DFT results

nickel phosphorus triselenide (space group C2/m), +2.4% biaxial strain in the (001) plane by rVV10 (remark: not the ground state) => mean density of states in a window of roughly ±0.2 eV centred on EF 0.490 states/eV per atom, spin polarization around the Fermi energy 18.00 %, maximum local spin moment 1.061 Bohr magnetons, strain energy Es 10.06 meV per atom, mean in-plane stress σ∥ (positive = tensile) 2.958 GPa
Zr3Si3N8 (space group R-3m) by optB86b-vdW => directionally averaged hole effective mass (harmonic mean) 0.646 m_e, energy relative to the composition-weighted average of Si3N4 and Zr3N4 in their Fd-3m forms 288.0 meV per atom
SrCaPt3Zn (space group R3m), +1.5% uniaxial strain along [1-100] by DFT (PBEsol) (remark: without LO-TO splitting) => highest phonon wavenumber at q = 0 (without LO–TO splitting) 227 cm^-1
Si2Te (space group Cmcm), at 8 GPa by rVV10 => mean density of states in a window of roughly ±0.2 eV centred on EF 0.269 states/eV per atom
Tl4SbPBi2 (space group I-4) by DFT (r2SCAN) => E_form 0.16 eV atom⁻¹
SrCa3S4 (space group P4/mmm), -1.5% uniaxial strain along [110] by PET-OMat-S (machine-learned potential) => strain energy Es 2.019 meV per atom, applied uniaxial stress (σ > 0 for tension) -1.809 GPa
SrBO3 (space group P1) by SCAN+rVV10 => E_form -2.69 eV atom⁻¹
Ga2SeTe2 (space group Cc), -1.5% biaxial strain in the (010) plane, other dimensions held by DFT (r2SCAN) => lowest optical phonon frequency at Γ (imaginary shown as negative) 41.76 cm^-1, average high-frequency dielectric constant 8.167, n_avg (long-wavelength limit, mean over directions) 2.858
Ti2Ta2Ru (space group I4/mmm), on the lattice of Ti2Mo2Ru by mBEEF => mean density of states in a window of roughly ±0.2 eV centred on EF 0.982 states/eV per atom
matlockite-type bismuth oxyiodide by HSE06+D3(BJ) (remark: doubtful: it includes the strain energy of another functional's geometry) => E_form -1.18 eV atom⁻¹
Ag2Ga2SeSTe2 (space group C2) by hybrid DFT (HSE06) => theoretical lowest direct bandgap 1.438 eV
Mg2CdHgTe4 (space group P3m1) by DFT (PBEsol) => C13 26.41 GPa, C33 62.57 GPa, C44 10.31 GPa, Poisson's ratio from the Hill-averaged bulk and shear moduli 0.356, polycrystalline longitudinal elastic wave velocity vl 3.207 km s⁻¹, shear sound speed (polycrystalline) 1.517 km s⁻¹
lead titanate (space group P2_1/m) by DFT (PBEsol) => volume per atom 15.2 Å^3/atom; vs measured: PbTiO3 (P4mm): volume = 12.66 Å³/atom (90 K, diffraction)
Ta3MnRh4 (space group I4/mmm) by HSE12s => theoretical energy band gap 0.00 eV
AgTlI2 (space group I4/mcm), at 4 GPa by DFT (PBEsol) => theoretical lowest direct bandgap 0.795 eV
LaCuSb (space group P-6m2) by PET-MAD-S 1.6 (machine-learned potential) => E_form -0.88 eV atom⁻¹
CoCu7 (space group Fmmm) by HSE12s => net magnetization 0.00 μB/atom
CdPb3Se4 (space group Pm-3m) by DFT (PBEsol) => E_form -0.49 eV atom⁻¹
ScGeSbSe4 (space group R3m) by DFT (LDA) => volume per atom 23.3 Å^3/atom
AlBP2 (space group R3m), +1% uniaxial strain along [0001] by PET-OMat-S (machine-learned potential) (remark: without LO-TO splitting) => highest phonon wavenumber at q = 0 (without LO–TO splitting) 692 cm^-1
YAgNiB2C (space group I-4m2) by DFT (LDA) => mean density of states in a window of roughly ±0.2 eV centred on EF 0.478 states/eV per atom
delta-Pd2Al3, at 1.5 GPa by optB88-vdW (remark: without LO-TO splitting) => highest phonon wavenumber at q = 0 (without LO–TO splitting) 326 cm^-1
V2SiMoC4 (space group P3m1) by DFT (LDA) => mean density of states in a window of roughly ±0.2 eV centred on EF 0.534 states/eV per atom
Sr3GaO (space group Pm-3m) by optB88-vdW => mean density of states in a window of roughly ±0.2 eV centred on EF 1.020 states/eV per atom
Ta3W2Cu (space group P4/mmm) by hybrid DFT (HSE06) (remark: without LO-TO splitting) => highest phonon wavenumber at q = 0 (without LO–TO splitting) 193 cm^-1
BaZnAsI (space group R-3m) by HSE06+D3 => theoretical density 5.129 g/cm3, mean distance to the closest neighbouring atom 2.942 Å, a-axis length 4.438 Å, c-axis lattice parameter 46.07 Å, average Ba-site bond length (6 nearest neighbors) 3.324 Å
Be2PN3 (space group Cmc2_1), +0.75% uniaxial strain along [001] by DFT (r2SCAN) => total (electronic + ionic) dielectric constant 8.7
Ga4Al3As3Sb4 (space group R3m) by HSEsol (remark: doubtful: the gap is so narrow that the bands may be inverted) => average electron effective mass 0.06 m_e
Be4SiGe (space group R-3m) by LAK (remark: doubtful: it includes the strain energy of another functional's geometry) => E_form 0.33 eV atom⁻¹
Be5Pt (space group F-43m), -3.6% biaxial strain in the (001) plane, other dimensions held by DFT (PBEsol) (remark: doubtful: the gap is so narrow that the bands may be crossed or inverted) => theoretical lowest direct bandgap 0.744 eV
NaAlZrO4 (space group I-4) by HSEsol => theoretical energy band gap 5.76 eV
CuRh2Pt (space group I4/mmm) by AM05 (remark: doubtful: the average over energy may be far from the value at the Fermi level itself, and can even change the other way) => mean density of states in a window of roughly ±0.2 eV centred on EF 1.009 states/eV per atom